Simulation summary

1. orthorhombic Ti<sub>2</sub>Zn<sub>3</sub>Ga (Pmm2, No. 25): DFT-HSE06 density of states within about 0.2 eV of the Fermi level 0.358 states/eV per atom
2. trigonal Ti<sub>2</sub>Ru (P-3m1, No. 164): DFT-HSE06 density of states within about 0.2 eV of the Fermi level 0.427 states/eV per atom, spin polarisation near the Fermi level 14.68 %, largest spin moment on one atom 1.444 μB
3. SnSi2CGe2 (Imm2): DFT-r2SCAN density of states within about 0.2 eV of the Fermi level 0.185 states/eV per atom
4. Ca2ZnCd3Ga2Al2 (C2): WC density of states within about 0.2 eV of the Fermi level 0.322 states/eV per atom
5. Zn4HgO5 (I4/m): mBEEF density of states within about 0.2 eV of the Fermi level 0.072 states/eV per atom
6. V3Nb (P4/mmm): DFT-HSE06 density of states within about 0.2 eV of the Fermi level 1.364 states/eV per atom, mean Fermi velocity 4.448 10⁵ m/s
7. tetragonal BaGa<sub>3</sub>Mg (I4mm, No. 107): DFT-PBEsol density of states within about 0.2 eV of the Fermi level 0.435 states/eV per atom
8. CsCl-type iron monosilicide, at 3 GPa: MS2 density of states within about 0.2 eV of the Fermi level 0.065 states/eV per atom
9. trigonal MgYIr<sub>2</sub>Ge<sub>2</sub> (P-3m1, No. 164): BLYP density of states within about 0.2 eV of the Fermi level 0.465 states/eV per atom
10. TaRhCo (P63/mmc): WC density of states within about 0.2 eV of the Fermi level 0.942 states/eV per atom
11. rhombohedral Zr<sub>2</sub>Ir<sub>3</sub>Al<sub>2</sub> (R-3m, No. 166), constrained to the Zr<sub>2</sub>Ir<sub>3</sub>In<sub>2</sub> lattice: vdW-DF-C09 density of states within about 0.2 eV of the Fermi level 0.350 states/eV per atom
12. hexagonal Ti<sub>3</sub>Ni<sub>3</sub>GeSi<sub>2</sub> (P-62m, No. 189): DFT-PBEsol density of states within about 0.2 eV of the Fermi level 0.627 states/eV per atom, shear modulus (Hill average) 96.52 GPa, Young's modulus (Hill average) 246.1 GPa, elastic constant C11 287.2 GPa, elastic constant C12 120.9 GPa, elastic constant C13 135.2 GPa
13. cubic Co<sub>2</sub>FeSi (Fm-3m, No. 225), +0.75% isotropic strain within the (001) plane: r²SCAN+SOC density of states within about 0.2 eV of the Fermi level 0.198 states/eV per atom, largest spin moment on one atom 3.094 μB, largest orbital moment on one atom, in size 0.038 μB; vs measured: unstrained Co2FeSi (L2_1 full Heusler, Fm-3m): ordered moment 2.6 μB (for Fe, 300 K, XMCD at L2)
14. TiRuNi2 (P4/mmm): DFT-r2SCAN density of states within about 0.2 eV of the Fermi level 1.100 states/eV per atom, mean Fermi velocity 2.504 10⁵ m/s, Drude plasma energy (mean over directions) 4.536 eV, Drude plasma energy (in the basal plane) 4.254 eV, Drude plasma energy (along c) 5.053 eV, resistivity times mean free path, ρλ (mean over directions) 8.374 10⁻¹⁶ Ω m²
15. trigonal Ti<sub>3</sub>S<sub>2</sub>Se<sub>3</sub>Te (P3m1, No. 156): rVV10 density of states within about 0.2 eV of the Fermi level 0.387 states/eV per atom
16. tetragonal Ta<sub>2</sub>W<sub>2</sub>Al (I4/mmm, No. 139): PBEsol+SOC density of states within about 0.2 eV of the Fermi level 0.735 states/eV per atom
17. orthorhombic W<sub>3</sub>VCN (Imm2, No. 44), -3% isotropic strain within the (010) plane: DFT-PBEsol density of states within about 0.2 eV of the Fermi level 0.391 states/eV per atom, energy relative to the unstrained cell 55.59 meV/atom, mean in-plane stress, positive in tension -27.28 GPa
18. HfTaNb2C2 (P3m1), on the lattice of TiTaNb2C2: mBEEF density of states within about 0.2 eV of the Fermi level 0.561 states/eV per atom
19. Ag2InGa (P4/mmm), on the lattice of Mg2InGa: DFT-HSE06 density of states within about 0.2 eV of the Fermi level 0.320 states/eV per atom
20. monoclinic Pd<sub>5</sub>Sn (C2/m, No. 12): DFT-HSE06 density of states within about 0.2 eV of the Fermi level 0.334 states/eV per atom
21. hexagonal HfZrCSe (P-6m2, No. 187): DFT-r2SCAN density of states within about 0.2 eV of the Fermi level 0.180 states/eV per atom
22. orthorhombic Nb<sub>2</sub>Ir<sub>3</sub> (Immm, No. 71): mBEEF density of states within about 0.2 eV of the Fermi level 0.815 states/eV per atom
23. LaCuGa2Al (I-4m2): BEEF-vdW density of states within about 0.2 eV of the Fermi level 0.289 states/eV per atom
24. monoclinic MoCu<sub>2</sub>Al (P2/m, No. 10), constrained to the TiCu<sub>2</sub>Al lattice: DFT-PBEsol density of states within about 0.2 eV of the Fermi level 0.504 states/eV per atom, Drude plasma energy (mean over directions) 4.548 eV, resistivity times mean free path, ρλ (mean over directions) 12.16 10⁻¹⁶ Ω m²